| Compound | Space group | Case | Theory | Result | experimental value |
|---|---|---|---|---|---|
| PbGe₂S₃ | P2₁/c | - | DD-RSH-CAM with spin-orbit coupling | theoretical excess of the least direct gap over the band gap by DD-RSH-CAM 0.21 eV | - |
| Zn₂CaP₂ | P3̄m1 | temperature: 300, grain: 50 | Boltzmann equation in PET-MAD (on a structure that the potential relaxed and DFT didn't) | mean lattice thermal conductivity at 300 K by the Boltzmann equation in a learned potential 6.40 W/(m K); lattice thermal conductivity in its best direction at 300 K by the Boltzmann equation in a learned potential 7.00 W/(m K); lattice thermal conductivity in its worst direction at 300 K by the Boltzmann equation in a learned potential 5.20 W/(m K); ratio of the best direction's lattice thermal conductivity to the worst's at 300 K by the Boltzmann equation in a learned potential 1.34; mean lattice thermal conductivity with one isotope of each element at 300 K by the Boltzmann equation in a learned potential 6.70 W/(m K); mean width of the phonons, as a share of their frequency, at 300 K by the Boltzmann equation in a learned potential 2.2 % | thermal conductivity 3.3 W/(m K) (295 K, experimental lattice thermal conductivity) |